Calculated properties

- 2H-SiC (P63mc), started as wurtzite: PBE0@PBE calculated band gap E$_g$ 3.84 eV; vs measured: band gap 3.2 eV (2H)
- GeI$_3$Tl (Cmcm): WC calculated band gap E$_g$ 1.54 eV
- L12 Fe$_3$Ga (Pm-3m), in the ferromagnetic phase: rSCAN calculated band gap E$_g$ 0.00 eV
- B$_5$GaN$_4$P$_2$ (P3m1): PBE+D3(BJ) calculated band gap E$_g$ 0.00 eV
- AlGaO$_6$Sc$_2$ (P-6m2), -1.2% (0001) biaxial strain: GW (G0W0@PBE) calculated band gap E$_g$ 5.23 eV
- GeO$_6$SnZn$_2$ (C2/m): PBEsol calculated band gap E$_g$ 1.50 eV
- O$_5$STi (Pnma), under 3 GPa pressure: PBEsol0 calculated band gap E$_g$ 4.46 eV
- quartz-type GaO$_4$P: r2SCAN calculated band gap E$_g$ 5.36 eV; vs measured: band gap 7.1 eV